DFT results

| Formula | Space group | Case | Functional | Remark | Result | measured |
|---|---|---|---|---|---|---|
| tetragonal MoW3O12 | P4/mmm | uniaxial strain ε = -2% along [001] | PBEsol | - | mean transverse strain 0.144 % | - |
| monoclinic GaAgOSe | Pm | - | PBE | - | energy of formation -0.62 eV/atom | - |
| LaAu2In | Fm-3m | on the lattice of TbAu2In | r²SCAN+rVV10 | - | density of states within about 0.2 eV of the Fermi level 0.383 states/eV per atom; mean Fermi velocity 8.077 10⁵ m/s | - |
| Cd2GeSiO6 | R3 | - | HSE06@PBE | - | calculated smallest direct gap 3.764 eV | - |
| CdBr2 | - | two-dimensional structure, with the lattice vectors of HgBr2 | r2SCAN | - | calculated smallest direct gap 3.685 eV | - |
| Zr2C | R-3m | - | PET-OMat-S (machine-learned potential) | - | lowest optical phonon at the zone centre (negative if imaginary) 168.6 cm⁻¹ | - |
| HfSiO4 | I41/amd | +4.5% shear strain between [110] and [001] | HSE06@PBE | - | calculated band gap 7.40 eV | unstrained HfSiO4 (amorphous): band gap = 6.0 eV |
| orthorhombic perovskite FeTiO3 | - | - | SevenNet-l3i5 (machine-learned potential) | not the ground state | volume 10.4 Å³/atom | FeTiO3 (R-3): volume = 10.53 Å³/atom (diffraction) |